DFT results

| Formula | Symmetry | System | experiment | Theory | Remark | Result |
|---|---|---|---|---|---|---|
| Co₃Pd | C2/m | (001) plane strained biaxially by -0.75% | - | MACE-MPA-0 (machine-learned potential) | - | atomic volume 12 Å³ per atom |
| ZrTiO4 | P-4m2 | at 2 GPa | ZrTiO4 (alloy, Pbcn) at ambient pressure: band gap 3.65 eV (diffuse reflectance at room temperature) | PBE0 | - | calculated minimum direct band gap 4.630 eV |
| Si₂GeO₆ | C222 | (001) plane strained biaxially by +1% | - | LDA | - | E_strain 0.870 meV per atom; mean biaxial stress (tension positive) 1.120 GPa |
| zinc-blende ZnS | F-43m | - | band gap 3.68 eV (cubic, 298 K) | revPBE+D3(BJ) | - | calculated energy band gap 2.3 eV |
| 3R graphite (C) | - | initial symmetry R3̄m, configuration 1 | volume 8.74 Å³/atom (diffraction) | rVV10 | - | atomic volume 9 Å³ per atom |
| ordered In₀.₂Sc₀.₈N | R3̄m | - | - | HSE06 | - | calculated energy band gap 1.5 eV |
| Mo3Fe3AlGe | Pm | +2.4% biaxial strain in the (010) plane, other dimensions held | - | PBEsol | - | DOS near E_F (about ±0.2 eV) 0.742 states/eV per atom; electron spin polarization in an energy window around E_F -6.47 %; maximum spin magnetic moment on a single atom 2.285 μB |
| WS₂ | - | nanosheet | - | PET-MAD-S 1.6+D3(BJ) (machine-learned potential) | - | min. optical phonon freq. at Γ (imag. as negative) 262.0 cm-1 |
| ordered Ta₀.₅Nb₀.₅V₂ | F4̄3m | keeping the TaNbCr₄ lattice | - | PBEsol | - | mean nearest-neighbour distance 2.565 Å; mean distance between the vanadium site and the 6 closest atoms 2.425 Å |
| MoCoSi4 | R-3m | at 1.5 GPa | - | PET-OMat-S (machine-learned potential) | - | atomic volume 14 Å³ per atom |
| Zr₄AlN₃ | P6₃/mmc | under 2.5 GPa | - | PBEsol | - | DOS near E_F (about ±0.4 eV) 0.251 states/eV per atom |
| L12 ScAl₃ | - | - | - | LDA | doubtful | Fermi-surface average of v_F 7.643 10⁵ m/s |
| Au3InPd4 | P-3m1 | - | - | PET-MAD-S 1.6 (machine-learned potential) | - | atomic volume 19 Å³ per atom |
| D022 VNi3 | I4/mmm | - | volume 11.14 Å³/atom (diffraction) | SevenNet-l3i5 (machine-learned potential) | - | atomic volume 11 Å³ per atom |
| ordered Mg₀.₅Zn₀.₅O | P3m1 | - | - | PBEsol | - | a-axis length 3.265 Å; lattice parameter c 15.42 Å; theoretical density 4.259 g/cm³; mean nearest-neighbour distance 1.973 Å |
| Al₁₂P₆As₃BiSb₂ | P1 | - | - | PET-OMat-S+D3(BJ) (machine-learned potential) | - | arithmetic mean of the Voigt and Reuss shear moduli 35.59 GPa; VRH Young's modulus 91.54 GPa; ν_VRH 0.286; longitudinal wave velocity of the polycrystalline aggregate 5.772 km/s; polycrystalline shear wave velocity 3.160 km/s; Debye temperature (elastic) 368.6 K |
| Hf2NbCN2 | I4mm | on the lattice of Hf2ZrCN2 | - | PBEsol | - | DOS near E_F (about ±0.2 eV) 0.305 states/eV per atom; polarization-averaged intraband plasma energy 6.510 eV; basal-plane Drude plasma energy ħω_p 7.576 eV; Drude plasma energy ħω_p along the c axis 3.517 eV; ρ_0λ averaged over transport directions 9.183 10⁻¹⁶ Ω m²; in-plane ρλ product 7.028 10⁻¹⁶ Ω m² |
| Rb2Cs2PBr | R-3m | on the lattice of Rb2Cs2PCl | - | LDA | - | c33 15.67 GPa; c44 4.52 GPa; ν_VRH 0.365; longitudinal wave velocity of the polycrystalline aggregate 2.487 km/s; polycrystalline shear wave velocity 1.148 km/s; Debye temperature (elastic) 111.2 K |
| ScSbSeTe₂ | R3m | - | - | optB88-vdW | - | atomic volume 29 Å³ per atom |
| Ru₂PtNi | P2/m | under 3 GPa | - | PBE | - | DOS near E_F (about ±0.2 eV) 1.525 states/eV per atom; Fermi-surface average of v_F 3.041 10⁵ m/s |
| AlBNP | Pmm2 | - | - | r2SCAN+rVV10 | - | a-axis length 3.222 Å; lattice parameter b 7.201 Å; lattice parameter c 5.643 Å; theoretical density 2.100 g/cm³; mean nearest-neighbour distance 1.758 Å |
| Pb₂SnS₃ | P3̄m1 | - | - | SevenNet-0 (machine-learned potential) | - | c44 33.74 GPa; ν_VRH 0.314; longitudinal wave velocity of the polycrystalline aggregate 3.455 km/s; polycrystalline shear wave velocity 1.800 km/s; Debye temperature (elastic) 201.4 K |
| NiAs-type MgTe | - | (101̄0) plane strained biaxially by +1% | unstrained MgTe (wurtzite, P63mc): density 3.86 g/cm³ (calculated density) | PBEsol | - | lattice parameter c 6.875 Å; theoretical density 4.838 g/cm³; mean nearest-neighbour distance 2.951 Å; shortest Te–neighbor distance in the first coordination shell 2.951 Å; maximum distance from Te to its first-shell neighbors 2.972 Å; strain perpendicular to the (101̄0) plane -0.802 % |
| hexagonal-diamond Ge | - | (0001) biaxial strain, ε_∥ = -3%, ε_⊥ = 0 | - | PET-OMat-S (machine-learned potential) | - | min. optical phonon freq. at Γ (imag. as negative) 47.66 cm-1 |